Computed values

[DFT-r2SCAN] tetragonal ordered FeSe0.5Te0.5 (P4mm, No. 99): calculated band gap = 0.00 eV
[DFT-HSE06] indium(II) sulfide, two-dimensional structure, -0.8% uniaxial strain in its plane, at right angles to a shortest lattice vector: calculated band gap = 2.64 eV
[DFT-PBEsol] monoclinic MnFeNi2 intermetallic (C2/m, No. 12) (remark: not the ground state): calculated band gap = 0.00 eV
[revPBE] orthorhombic PdPb2Zn intermetallic (Pmm2, No. 25): calculated band gap = 0.00 eV
[RPBE] orthorhombic vanadium molybdenum silicide VMo2Si6 (Fmmm, No. 69), +3% biaxial strain in the (100) plane: calculated band gap = 0.00 eV
[HSE06@PBE] WMo3Se8 (Pmm2), +1.5% biaxial strain in the (010) plane: calculated band gap = 1.26 eV
[PBE0@PBE] trigonal Zn2Mg2SSe3 (P3m1, No. 156), +1% biaxial strain in the (0001) plane: calculated band gap = 3.62 eV
[DFT-HSE06] trigonal MoWS3Te (P3m1, No. 156), -3% biaxial strain in the (0001) plane: calculated band gap = 1.01 eV
[HSE06@PBE] monoclinic cesium zinc mercury chloride Cs4ZnHgCl8 (Pm, No. 6): calculated band gap = 4.46 eV
[GW (G0W0@PBEsol)] rhombohedral yttrium monoaluminate (R-3c, No. 167), started as R-3c: calculated band gap = 7.26 eV
[DFT-PBEsol] cubic lithium sodium arsenide Li2NaAs (Fm-3m, No. 225): calculated band gap = 1.09 eV
[r2SCAN+rVV10] monoclinic ordered MoS0.25Se1.75 (Pm, No. 6), +3% biaxial strain in the (001) plane: calculated band gap = 0.47 eV
[DFT-PBE] wurtzite gallium mononitride, +0.75% biaxial strain in the (0001) plane: calculated band gap = 1.62 eV; vs experiment: unstrained GaN (wurtzite, P63mc): band gap 3.4 eV (optical)
[DFT (LDA)] orthorhombic InB3N2As2 (Pmm2, No. 25) (remark: doubtful: so small a gap may close between the k-points): calculated band gap = 0.04 eV
[GW (G0W0@PBE)] orthorhombic AlGaPAs (Pmm2, No. 25), -2.4% uniaxial strain along [010], other dimensions held: calculated band gap = 1.59 eV
[HSEsol] cubic barium bismuth tantalum oxide Ba2BiTaO6 (Fm-3m, No. 225): calculated band gap = 3.55 eV; vs experiment: Ba2BiTaO6 (R-3): band gap 3.2 eV (film, 40 nm, optical absorption)
[DFT-PBE] trigonal tungsten chromium nitride WCrN2 (P-3m1, No. 164), on the lattice of WMoN2: calculated band gap = 0.00 eV
[HSE06@PBE] tetragonal ordered Ge0.2Si0.8C (I-4, No. 82): calculated band gap = 2.36 eV
[PBE+D3(BJ)] 3R-WS2 (R3m): calculated band gap = 0.91 eV; vs experiment: optical gap 2.07 eV (3R)
[r2SCAN+D3(BJ)] gray selenium (Se): calculated band gap = 0.66 eV; vs experiment: band gap 1.8 eV (0 K)
[DFT-PBEsol] monoclinic lead tungsten oxide PbWO5 (Pm, No. 6), on the lattice of HfWO5: calculated band gap = 1.20 eV
[DFT (LDA)] hexagonal ordered Ta0.5Nb0.5C (P-6m2, No. 187), +1.6% biaxial strain in the (0001) plane: calculated band gap = 0.00 eV
[DFT-PBEsol] rhombohedral MgSiPAs (R3m, No. 160), -3% biaxial strain in the (0001) plane: calculated band gap = 0.00 eV
[PBE0] orthorhombic TiGe2O6 (C222, No. 21), on the lattice of TiSi2O6: calculated band gap = 6.90 eV